First-principles data

beta-magnesium silicide, biaxial ε∥ = -1.5%, (001) plane
functional: PBEsol+D3(BJ)
volume per atom: 20.2 Å^3/atom
observed: unstrained Mg2Si (Fm-3m): volume 21.22 Å³/atom (diffraction)

ordered HgTe₀.₅Se₀.₅ (No. 115)
functional: PBE+D3(BJ)
volume per atom: 32.3 Å^3/atom

Al2 As1 In1 P2 (No. 119), biaxial ε∥ = -3%, (001) plane
functional: revTPSS
volume per atom: 22.3 Å^3/atom

L12 LuPd₃
functional: GGA-PBEsol
volume per atom: 16.2 Å^3/atom
observed: volume 16.35 Å³/atom (diffraction)

WC-type TaC (P-6m2)
functional: vdW-DF-C09
volume per atom: 11.4 Å^3/atom
observed: TaC (Fm-3m): volume 11.04 Å³/atom (diffraction)

rock salt scandium arsenide, biaxial ε∥ = +1.2%, (001) plane
functional: MACE-MPA-0 (machine-learned potential)
volume per atom: 21.1 Å^3/atom
observed: unstrained ScAs (Fm-3m): volume 20.39 Å³/atom (diffraction)

beta-cristobalite silica (No. 122)
functional: PET-OMAD-S (machine-learned potential)
volume per atom: 15.2 Å^3/atom
observed: SiO2 (P3221): volume 12.56 Å³/atom (298 K, diffraction)

AgCu₂Al intermetallic (No. 164)
functional: EAM (force field)
volume per atom: 14.6 Å^3/atom